{"formula": "orthorhombic magnesium selenate", "sg": "#63", "xc": "DFT (r2SCAN)", "computed band gap [eV]": 4.03}
{"formula": "trigonal Ta₂Nb₄C₃", "sg": "#164", "xc": "hybrid DFT (HSE06)", "computed band gap [eV]": 0.00}
{"formula": "CdSnSeTe", "sg": "R3m", "case": "on the lattice of CdZnSeTe", "xc": "WC", "remark": "doubtful: a control may not isolate what it is meant to, or may not be quite as described", "computed band gap [eV]": 0.00}
{"formula": "orthorhombic Sr₂IrRuFe₂Si₄", "sg": "#21", "xc": "r²SCAN+rVV10", "computed band gap [eV]": 0.00}
{"formula": "orthorhombic Mg₂Zn₂S₃Te", "sg": "#38", "case": "-3.6% axial strain in the [010] direction", "xc": "PBE0+SOC", "computed band gap [eV]": 2.61}
{"formula": "tetragonal PtSe", "sg": "#131", "xc": "DFT (LDA)", "computed band gap [eV]": 0.00}
{"formula": "monoclinic In₆BiSbTe₄", "sg": "#12", "xc": "OFR2", "computed band gap [eV]": 0.00}
{"formula": "tetragonal WPtCu", "sg": "#129", "case": "biaxially strained by +2% in the (110) plane, cell otherwise fixed", "xc": "DFT-PBEsol", "computed band gap [eV]": 0.00}
{"formula": "YCuHfS4", "sg": "Imma", "case": "on the lattice of ScCuHfS4", "xc": "PBE0+SOC", "computed band gap [eV]": 1.40}
{"formula": "tetragonal MnFeZn₄", "sg": "#123", "case": "uniaxial [100] strain of +1.6%, laterally clamped", "xc": "DFT (LDA)", "computed band gap [eV]": 0.00}
{"formula": "In2S", "sg": "Cmcm", "case": "-4.5% biaxial strain in the (001) plane", "xc": "r²SCAN+D4+SOC", "computed band gap [eV]": 0.00}
{"formula": "monoclinic HfZr₃S₈", "sg": "#6", "xc": "r²SCAN+D3(BJ)", "computed band gap [eV]": 1.15}
{"formula": "tetragonal HfTi₂Pt₄Bi₄", "sg": "#121", "xc": "DFT (r2SCAN)", "computed band gap [eV]": 0.56}
{"formula": "hcp lutetium", "case": "biaxially strained by +2% in the (112̄0) plane", "xc": "hybrid DFT (HSE06)", "computed band gap [eV]": 0.00, "experimental value": "unstrained Lu (P63/mmc): band gap 0 eV (a metal, no gap)"}
{"formula": "rhombohedral ScNaS₂", "sg": "#166", "case": "cell parameters taken from ScCuS₂", "xc": "DFT-PBEsol", "computed band gap [eV]": 2.09}
{"formula": "In4GaPAs4", "sg": "Imm2", "xc": "AM05", "computed band gap [eV]": 0.00}